Computed values

InSb by r2SCAN → volume 35.3 Å³ per atom; vs experiment: volume 33.85 Å³/atom (diffraction)
SnSiO4 (space group Cmmm), -2% biaxial strain in the (001) plane by PBEsol → lattice parameter a 6.149 Å, b lattice parameter 6.306 Å, c-axis length 3.000 Å, theoretical density 6.018 g cm⁻³, nearest-neighbor distance averaged over all atoms 1.823 Å, shortest Si–neighbor distance in the first coordination shell 1.726 Å
Ni (space group P63/mmc) by PET-OMat-S (machine-learned potential) → min. optical phonon freq. at Γ (imag. as negative) 99.68 cm^-1
ordered Ge1.5Si1.5N4 (space group C2), fixed Zr3Si3N8 cell by r2SCAN → nearest-neighbor distance averaged over all atoms 1.827 Å, average of the 4 shortest interatomic distances from the Ge site 1.937 Å
BaAg2HfTe4 (space group Cmm2), under 4 GPa pressure by PBE (remark: doubtful) → hole conductivity effective mass (directional harmonic mean) 0.436 m_0
collapsed tetragonal CaFe2As2 (space group I4/mmm), -0.8% biaxial strain in the (110) plane by PBEsol → lattice parameter a 3.929 Å, c-axis length 10.11 Å, theoretical density 6.416 g cm⁻³, nearest-neighbor distance averaged over all atoms 2.439 Å, shortest As–neighbor distance in the first coordination shell 2.278 Å, first-shell As bond distance (max.) 2.278 Å; vs experiment: unstrained CaFe2As2 (tetragonal ThCr2Si2-type, I4/mmm): a = 3.879, c = 11.74 Å (single crystal, 300 K, single-crystal neutron diffraction)
Li2SiO3 (space group Cmc21), -3.6% isotropic strain within the (001) plane by r2SCAN → lattice parameter a 9.022 Å, b lattice parameter 5.165 Å, c-axis length 4.760 Å, theoretical density 2.694 g cm⁻³, nearest-neighbor distance averaged over all atoms 1.694 Å, shortest O–neighbor distance in the first coordination shell 1.587 Å; vs experiment: Li2SiO3 (Cmc21): a = 9.36, b = 5.395, c = 4.675 Å (diffraction, on the paper's own axes); unstrained Li2SiO3 (Cmc21): density 2.52 g/cm³ (298 K)
BiSb3Te6 (space group R3m) by PBE+D3(BJ) → volume 32.0 Å³ per atom
ordered Nb0.5Ta0.5O2 (space group P21/c), under 4 GPa pressure by HSEsol → theoretical band gap 0.00 eV
beta-Si3N4, +0.8% uniaxial strain parallel to [0001] by GFN1-xTB (tight binding) → volume 11.4 Å³ per atom; vs experiment: unstrained Si3N4 (P63/m): volume 10.40 Å³/atom (295 K, diffraction)
Nb2FeCo3 (space group P63/mmc) by PBE → volume 12.9 Å³ per atom
SiO2 (space group P41212), under 4 GPa pressure by PBE+D3(BJ) → relative enthalpy ΔH vs. the P63/mmc polymorph -139.2 meV atom⁻¹
Co2NiSn (space group Fm-3m) by PBEsol (remark: without LO-TO splitting) → highest Γ-point phonon frequency 249 cm^-1
HfSn3O8 (space group P-42m) by PBEsol → electron band mass 0.23 m_0
SnPtS4 (space group P2/m) by GW (G0W0 from PBE) → theoretical band gap 1.52 eV
RuCu (space group P4/mmm) by PBE → volume 13.2 Å³ per atom
Na2TaNbO6 (space group Pmm2), under 6 GPa pressure by r2SCAN → volume 12.0 Å³ per atom
Mn3FeSi4 (space group R3), [1-100]–[11-20] shear strain: +4.5% by PBEsol → nearest-neighbor distance averaged over all atoms 2.258 Å, shortest Si–neighbor distance in the first coordination shell 2.234 Å, first-shell Si bond distance (max.) 2.831 Å
InGa5P6 (space group Cm) by LDA → electron band mass 0.09 m_0
Zn4SSe2Te (space group Cm) by PBEsol → hole conductivity effective mass (directional harmonic mean) 0.240 m_0
Cs2HgO2 (space group I4/mmm), -2% isotropic strain within the (001) plane by PBE → theoretical band gap 2.07 eV
Sn2Ge2SSe3 (space group Pm), -2% isotropic strain within the (001) plane by PBEsol0 → theoretical smallest direct gap 1.764 eV
MoReS2Te2 (space group P3m1) by optB88-vdW (remark: doubtful: it includes the strain energy of another functional's geometry) → ΔEf -0.28 eV atom⁻¹
NbW3S8 (space group P-6m2), +2% uniaxial strain parallel to [0001] by LDA (VWN) → N(E) within ~0.4 eV of EF 0.189 states/eV per atom
La3ScO6 (space group R3), +1.6% isotropic strain within the (0001) plane by PET-OMAD-S+D3(BJ) (machine-learned potential) → volume 17.2 Å³ per atom
SrPbZr2O6 (space group I-42m), -3% isotropic strain within the (001) plane by MACE-MPA-0 (machine-learned potential) → min. optical phonon freq. at Γ (imag. as negative) -73.10 cm^-1
CoZnTe2 (space group R-3m) by PBEsol → theoretical density 7.833 g cm⁻³, nearest-neighbor distance averaged over all atoms 2.646 Å, lattice parameter a 3.784 Å, c-axis length 19.46 Å, average of the 6 shortest interatomic distances from the Co site 2.562 Å
ordered PdTe0.5Se1.5 (space group P21), -0.5% uniaxial strain parallel to [001] by PBEsol → volume 20.4 Å³ per atom
Hg3BN3 (space group P4/mmm) by PBE (remark: doubtful: it includes the strain energy of another functional's geometry) → ΔEf 0.81 eV atom⁻¹
TlGaSeTe (space group P-6m2) by r²SCAN+rVV10 → ΔEf -0.32 eV atom⁻¹
TaSe2 (space group R-3m) by LDA (VWN) → N(E) within ~0.2 eV of EF 0.533 states/eV per atom, ⟨vF⟩ 5.283 10⁵ m/s
Sr (space group Fm-3m) by PBE → theoretical density 2.662 g cm⁻³, nearest-neighbor distance averaged over all atoms 4.260 Å, lattice parameter a 6.024 Å, average of the 12 shortest interatomic distances from the Sr site 4.260 Å; vs experiment: density 2.6 g/cm³ (α, 300 K), a = 6.085 Å (α, fcc)